[PET-MAD-S 1.6 (machine-learned potential)] Ta₂ZrC₃ (I4/mmm): V/N = 12 Å³ per atom
[PBE+D3(BJ)] α-SnO (P4/nmm): V/N = 17 Å³ per atom; vs lab value: volume = 18.13 Å³/atom (296 K, diffraction)
[DFT-PBE] GeSi2N4 (Pm), +1% uniaxial strain along [010]: cell parameter a = 7.769 Å, unit-cell parameter b = 3.014 Å, c lattice constant = 7.801 Å, crystal density = 3.867 g/cc, average distance from each atom to its closest neighbor = 1.759 Å, distance from germanium to the closest atom in its first coordination shell = 1.826 Å
[DFT-PBEsol] InAlO3 (P63/mmc), on the lattice of InGaO3: calculated minimum direct energy gap = 2.158 eV
[HSE06@PBE] CuAu-ordered Al₀.₅In₀.₅As (P4̄m2), ε_biax = -1.2% in the (001) plane: calculated band gap = 1.4 eV
[DFT-PBEsol] Mg4SnGeSi2N8 (P1), -1% uniaxial strain along [001]: electron effective mass m* = 0.29 m_e
[MACE-MPA-0 (machine-learned potential)] HfNb₃N₄ (P6̄m2): min. optical phonon freq. at Γ (imag. as negative) = 109.3 cm-1
[DFT-r2SCAN] Ca₄GeN₄ (P2₁/c): V/N = 15 Å³ per atom
[DFT-PBEsol] TaNbC2 (P4/mmm): V/N = 11 Å³ per atom
[rev-vdW-DF2] ordered W₀.₅Mo₀.₅O₃, two-dimensional structure, +1.5% uniaxial strain along the shortest lattice vector, other dimensions fixed: calculated minimum direct energy gap = 1.956 eV
[DFT-PBE] Hf₂ZrNbO₈ (Pmm2), ε_biax = -0.75% in the (001) plane: V/N = 11 Å³ per atom
[DFT-r2SCAN] TiTaWCo9 (P3m1): E_f = 0.0 eV per atom
[MACE-MPA-0 (machine-learned potential)] ordered Na₀.₅Li₀.₅TaO₃ (R32): min. optical phonon freq. at Γ (imag. as negative) = -144.9 cm-1
[DFT-r2SCAN] KLaZr₂O₆ (P4/mmm), with the lattice vectors of KLaTi₂O₆: calculated band gap = 3.8 eV
[optB86b-vdW] delta-TiN, ε_biax = +3% in the (001) plane: density of states N(E) averaged over approximately EF ± 0.2 eV = 0.453 states/eV per atom, average Fermi velocity = 6.639 10⁵ m/s, energy relative to the unstrained structure = 32.43 meV atom⁻¹, avg. in-plane stress (+ = tension) = 17.20 GPa
[DFT-PBEsol] HfGeSi₂O₈ (I4̄m2): directional harmonic mean hole mass ⟨1/mh*⟩⁻¹ = 1.957 m_e
[DFT-r2SCAN] ordered Hf₁.₅Zr₁.₅N₂O₃ (Cm), sheared by +1.5% between the [001] and [100] axes: energy relative to the unstrained structure = 0.868 meV atom⁻¹, shear component of the stress tensor = 1.323 GPa
[DFT-r2SCAN] Pt₂Cu₃Al₅ (P4/mmm), ε_biax = -0.75% in the (001) plane: energy relative to the unstrained structure = 0.953 meV atom⁻¹, avg. in-plane stress (+ = tension) = -1.237 GPa
[DFT (LDA)] 1T-TiS₂, under biaxial strain of +2% in the (0001) plane, other dimensions fixed: energy relative to the unstrained structure = 8.407 meV atom⁻¹, avg. in-plane stress (+ = tension) = 3.696 GPa
[DFT-PBE] W₃TaFe₈ (P3m1) (remark: doubtful): V/N = 12 Å³ per atom
[DFT-PBE] ordered Mg₀.₅Cd₀.₅S₀.₅Se₀.₅ (P3m1): min. optical phonon freq. at Γ (imag. as negative) = 58.29 cm-1
[PET-OMAD-S+D3(BJ) (machine-learned potential)] ordered Mg₀.₅Cd₀.₅Se₀.₂₅Te₀.₇₅ (Fmm2), ε_biax = +2.4% in the (001) plane: V/N = 31 Å³ per atom
[r²SCAN+D3(BJ)-ATM] MgZnO2 (R3m), -1.2% biaxial strain in the (0001) plane: energy relative to the unstrained structure = 2.878 meV atom⁻¹, avg. in-plane stress (+ = tension) = -3.299 GPa
[DFT-PBE] Eu₃GaO (Pm3̄m) (remark: doubtful): density of states N(E) averaged over approximately EF ± 0.2 eV = 2.006 states/eV per atom, spin polarization P close to the Fermi level = 55.73 %
[rev-vdW-DF2] GeY2Sb2Te7 (P3m1), -1.5% biaxial strain in the (0001) plane: strain component in the direction normal to (0001) = 1.147 %
[RPBE] ordered AlAs₀.₅Sb₀.₅ (R3m): directional harmonic mean hole mass ⟨1/mh*⟩⁻¹ = 0.189 m_e
[DFT-PBE] ordered Ge₀.₆₂₅Si₀.₃₇₅ (P3m1), ε_biax = +0.5% in the (0001) plane: energy relative to the unstrained structure = 0.622 meV atom⁻¹, avg. in-plane stress (+ = tension) = 0.881 GPa
[DFT (LDA)] BP (P6̄m2): density of states N(E) averaged over approximately EF ± 0.2 eV = 0.299 states/eV per atom, average Fermi velocity = 15.10 10⁵ m/s, E − EZB = 1304 meV atom⁻¹
[DFT-r2SCAN] AlCl₃ (C2/m), external pressure of 1 GPa: electron effective mass m* = 0.89 m_e
[DFT-r2SCAN] Ti3IrSi4 (Pm), -1% biaxial strain in the (001) plane: distance from Ir to its farthest first-shell neighbor = 2.639 Å, strain component in the direction normal to (001) = 1.268 %
[PET-MAD-S 1.6 (machine-learned potential)] W3Ge2Si4 (Fmm2), +1.6% biaxial strain in the (010) plane: energy relative to the unstrained structure = 10.34 meV atom⁻¹, avg. in-plane stress (+ = tension) = 7.299 GPa
[SevenNet-l3i5 (machine-learned potential)] MnCoPd₃Cu₃ (Pmm2): Voigt–Reuss–Hill shear modulus = 43.95 GPa, polycrystalline Young's modulus (Hill) = 119.3 GPa, νH = 0.357, speed of sound (longitudinal, polycrystalline) = 4.567 km/s, polycrystalline transverse sound velocity = 2.153 km/s, ΘD (elastic) = 301.8 K